Calculated properties

Experiment gives unstrained Fe2PO5 (I41/amd) a volume of 11.13 Å³/atom (17 K, diffraction). When beta-Fe2PO5 (I41/amd) (-1% biaxial strain in the (001) plane) is calculated with PBEsol, the cell volume per atom is 11.0 A^3/atom.
We ran HSE06@PBE on Mg2GeSiN4 (I-4, #82) (at 10 GPa) and found that its calculated direct band gap is 4.871 eV.